r²SCAN+rVV10+SOC predicts that IrRhZnSn (F-43m) has a volume of 15.0 A^3/atom.

rev-vdW-DF2 predicts that 2H-NbS2 has a volume of 19.1 A^3/atom.

r²SCAN+SOC predicts that TiTaAlC (P63mc, No. 186) has a DOS near EF (about ±0.2 eV) of 0.333 states/eV per atom.

MACE-MPA-0 (machine-learned potential) predicts that NiAuAg2 (R3m, No. 160) has a Hill-averaged shear modulus GH of 31.52 GPa, a VRH Young's modulus of 85.91 GPa, an elastic tensor component C11 of 162.1 GPa, an elastic tensor component C12 of 88.32 GPa, an elastic tensor component C13 of 69.75 GPa and an elastic tensor component C33 of 161.8 GPa.

HSE06 predicts that Y3CuAl5 (P-62m, No. 189) has a computed band gap of 0.00 eV.

In experiments on unstrained GaSb (F-43m), the band gap is 0.67 eV (direct). PBE0 gives zinc-blende GaSb (F-43m) (+2.4% shear strain between [001] and [110]) a computed band gap of 1.36 eV.

HSE06 predicts that ZrNbGe2Sb2 (P4mm, No. 99) (-3% biaxial strain parallel to (001), zero out-of-plane strain) has a computed band gap of 0.00 eV.

HSE06 gives TiSi2-type RuAl2 ([010] axis strained uniaxially by +0.75%) a volume of 13.7 A^3/atom.

r²SCAN gives CaRu3B2 (P6/mmm, No. 191) a calculated density of 7.713 g/cm3, an average nearest-neighbour interatomic distance of 2.302 Å, a unit cell dimension a of 5.558 Å, a unit-cell parameter c of 2.937 Å and an average nearest-neighbor distance at the 4-coordinate Ru site of 2.175 Å.

PBEsol gives ScSbS2 (P1, No. 1) a polycrystalline shear wave velocity of 2.016 km/s and a ΘD (elastic) of 232.9 K.

TM gives Ga5PAs4 (I-4m2, No. 119) (-0.8% isotropic strain within the (001) plane) (remark: doubtful: the cell may not be fully relaxed) a volume of 21.8 A^3/atom.

Experimentally, SnSe2 (P-3m1) has a thermal conductivity of 0.9 W/(m K) (single crystal, along c, 300 K, laser flash). r²SCAN+D3(BJ) predicts that 1T-SnSe2 (remark: doubtful) has a c-axis lattice thermal conductivity at 300 K of 1.413 W m⁻¹ K⁻¹.

r²SCAN+SOC predicts that HfPt2Se5Te (Cm, No. 8) (remark: doubtful: it includes the strain energy of another functional's geometry) has a ΔHf of -0.70 eV atom⁻¹.

r²SCAN+rVV10 predicts that SnO (Pmn21, No. 31) (sheared by +1.5% between the [100] and [010] axes) (remark: without LO-TO splitting) has a highest Γ-point phonon frequency of 527 cm-1.

r²SCAN gives Os3RuSe8 (R-3, No. 148) a calculated density of 10.13 g/cm3, an average nearest-neighbour interatomic distance of 2.484 Å, a unit cell dimension a of 8.459 Å, a unit-cell parameter c of 10.34 Å, an average distance from Ru to its 6 nearest neighbors of 2.489 Å and an average distance from Os to its 6 nearest neighbors of 2.485 Å.

optB88-vdW predicts that AgLaSn (P63/mmc, No. 194) has a DOS near EF (about ±0.2 eV) of 0.298 states/eV per atom.

HSE06+BSE gives CsClF2 (C2/m, No. 12) an EB of the lowest-lying direct exciton of 4.860 eV.

Experimentally, CsBr (Pm-3m) has a band gap of 7.3 eV (CsCl type, mostly low-temperature values). GW (G0W0 from HSE06) gives CsCl-type CsBr (Pm-3m) a computed Eg (direct) of 7.122 eV.

HSE06 predicts that LaYNb4Ru6 (I4/mmm, No. 139) has a DOS near EF (about ±0.4 eV) of 0.442 states/eV per atom, a Hill-averaged shear modulus GH of 72.61 GPa, a VRH Young's modulus of 191.6 GPa, a maximum zone-centre vibrational frequency of the computational cell of 288.5 cm-1, a mixing enthalpy with respect to P4/mmm YNb2Ru3 and P4/mmm LaNb2Ru3 of 15.59 meV atom⁻¹ and a Poisson's ratio from the Hill-averaged bulk and shear moduli of 0.319.

PBEsol gives BaAuSi (Pmma) a volume of 26.1 A^3/atom.

Measurements on unstrained Pd4Se (P-421c) find a = 5.23, c = 5.646 Å and a density of 10.74 g/cm³ (pycnometry). r²SCAN gives Pd4Se (P-421c, No. 114) ([001] axis strained uniaxially by +1.2%) a unit cell dimension a of 5.247 Å, a unit-cell parameter c of 5.759 Å, a calculated density of 10.57 g/cm3, an average nearest-neighbour interatomic distance of 2.464 Å, a minimum first-shell distance around Se of 2.464 Å and a longest Se–X distance (X = first-shell neighbor) of 2.521 Å.

r²SCAN gives Cs2InGaH4 (Amm2, No. 38) (remark: without LO-TO splitting) a highest Γ-point phonon frequency of 1591 cm-1.

PBEsol predicts that BSi2As (I-42d, No. 122) (+0.75% isotropic strain within the (001) plane) has a volume of 16.3 A^3/atom.

HSE06 predicts that CsMgZnBO3Br2 (R3, No. 146) has a computed Eg (direct) of 5.521 eV.